First-principles data

DFT (PBEsol) run on KFeF3 [Pm-3m] finished: cell volume per atom = 13.7 Å³ per atom; vs lab value: volume = 13.98 Å³/atom (diffraction)
r2SCAN meta-GGA run on S2 Sb2 Te1 [I4/mmm], at 4.5 GPa finished: cell volume per atom = 23.8 Å³ per atom
DFT (PBEsol) run on MgY2NiAg [Cmmm] finished: cell volume per atom = 21.5 Å³ per atom
DFT (PBEsol) run on Nb1 P2 Ta1 [Imm2], +1.5% uniaxial strain along [010] finished: cell volume per atom = 15.6 Å³ per atom
DFT (PBEsol) run on As1 Ga3 N1 P1 [P3m1] finished: cell volume per atom = 17.9 Å³ per atom
r2SCAN meta-GGA run on HfN [F-43m] finished: cell volume per atom = 14.5 Å³ per atom; vs lab value: HfN (Fm-3m): volume = 11.53 Å³/atom (diffraction)
DFT-LDA run on 21R-SiC [R3m] finished: cell volume per atom = 10.1 Å³ per atom; vs lab value: SiC (P3m1): volume = 10.33 Å³/atom (diffraction)
DFT-LDA run on Cd1 S1 Se1 Zn1 [Pmm2], -1% biaxial strain in the (010) plane finished: cell volume per atom = 22.9 Å³ per atom